Computed values

AuAlS₂ (space group P4₂/m, #84) by WC (remark: doubtful: it relaxed to a cell whose proportions differ from the given one's by over 8%) => elastic constant C13 11.02 GPa, elastic constant C33 80.63 GPa, elastic constant C44 6.76 GPa, Poisson's ratio (Hill average) 0.301, longitudinal speed of sound in a polycrystal 2.677 km/s, transverse speed of sound in a polycrystal 1.428 km/s
Zr₂C (space group P3̄m1, #164) by r2SCAN => elastic constant C13 45.32 GPa, elastic constant C33 226.4 GPa, elastic constant C44 19.44 GPa, Poisson's ratio (Hill average) 0.312
Ti₂C (space group P3̄m1, #164) by PBEsol => elastic constant C13 48.93 GPa, elastic constant C33 261.5 GPa, elastic constant C44 25.40 GPa, Poisson's ratio (Hill average) 0.301
hexagonal Mn3Sn (space group P63/mmc) by HSE06 => elastic constant C13 46.57 GPa, elastic constant C33 120.8 GPa, elastic constant C44 56.16 GPa, largest spin moment on one atom 4.293 μB, Poisson's ratio (Hill average) 0.229, longitudinal speed of sound in a polycrystal 4.287 km/s; vs measured: C13 18.1 GPa (hexagonal kagome, antiferromagnetic, single crystal, 300 K, resonant ultrasound spectroscopy), C33 165.3 GPa (hexagonal kagome, antiferromagnetic, single crystal, 300 K, resonant ultrasound spectroscopy), C44 52 GPa (hexagonal kagome, antiferromagnetic, single crystal, 300 K, resonant ultrasound spectroscopy), ordered moment 3 μB (hexagonal, AB-stacked breathing kagome, for Mn, neutron diffraction)
niggliite (PtSn) by PBEsol => elastic constant C13 96.51 GPa, elastic constant C33 307.5 GPa, elastic constant C44 64.80 GPa, Poisson's ratio (Hill average) 0.355, longitudinal speed of sound in a polycrystal 4.029 km/s, transverse speed of sound in a polycrystal 1.911 km/s
Sr₂CdZnO₂S₂ (space group P3m1, #156) by HSE06 => elastic constant C13 44.18 GPa, elastic constant C33 91.44 GPa, elastic constant C44 30.22 GPa, Poisson's ratio (Hill average) 0.300, longitudinal speed of sound in a polycrystal 4.787 km/s, transverse speed of sound in a polycrystal 2.558 km/s
Ba₃As₂Sb (space group P6̄2m, #189) by r2SCAN => elastic constant C13 21.09 GPa, elastic constant C33 51.37 GPa, elastic constant C44 18.08 GPa, Poisson's ratio (Hill average) 0.296, longitudinal speed of sound in a polycrystal 3.350 km/s, transverse speed of sound in a polycrystal 1.804 km/s
Zr₂WAl (space group P4/mmm, #123) by optPBE-vdW => elastic constant C13 95.13 GPa, elastic constant C33 166.4 GPa, elastic constant C44 59.95 GPa, Poisson's ratio (Hill average) 0.313, longitudinal speed of sound in a polycrystal 4.865 km/s, transverse speed of sound in a polycrystal 2.539 km/s